DFT results

crystal; space group; system; theory; remark; heat of formation [eV per atom]; observed
In3Pd2; P6_3/mmc, No. 194; -; PET-OMat-S (machine-learned potential); -; -0.37; In3Pd2 (P-3m1): formation enthalpy = -285 kJ/mol, or -0.591 eV per atom (at 300 K, by direct drop calorimetry)
Au2PbSiSe4; I222, No. 23; -; MS0; -; -0.26; -
PbSiC2; Pmm2, No. 25; -; r2SCAN+rVV10; -; 0.87; -
Cs2Rb2AuBr2Cl; P2/m; -; PET-OMat-S (machine-learned potential); -; -1.54; -
HgCs2Se2; C2/m, No. 12; -; hybrid DFT (HSE06); -; -0.97; -
Y2Co2CPb2; C2/m, No. 12; -; PET-OMat-S (machine-learned potential); -; -0.28; -
BiTiO3; R-3c; -; vdW-DF-C09; doubtful: it includes the strain energy of another functional's geometry; -2.31; -
PdPt2CoGe2; P-6m2; -; RPA@r2SCAN; doubtful: it includes the strain energy of another functional's geometry; -0.18; -
HfZr2N; Cmmm; -; r2SCAN+rVV10; doubtful: it includes the strain energy of another functional's geometry; -1.09; -
Ag2BaSbSi; I4mm, No. 107; -; hybrid DFT (HSE06); doubtful: it includes the strain energy of another functional's geometry; -0.42; -
AgNiSr2; P6_3/mmc, No. 194; -; DFT (PBEsol); -; -0.07; -
ordered In0.4Ga0.6P0.8Sb0.2; Cm, No. 8; -; PET-MAD-S 1.6 (machine-learned potential); -; -0.37; -
Pt4TaBa2Si3; P-4m2, No. 115; -; hybrid DFT (HSE06); -; -0.77; -
NiTi3S6; R-3, No. 148; -; WC; doubtful: it includes the strain energy of another functional's geometry; -1.31; -
Sn8PdNiLa4; Cm, No. 8; -; MACE-MPA-0 (machine-learned potential); -; -0.72; -
ordered Mg0.4Cd0.4Zn0.2S; P1, No. 1; P1 atomic arrangement with 60% mixed pairs; hybrid DFT (HSE06); -; -1.10; -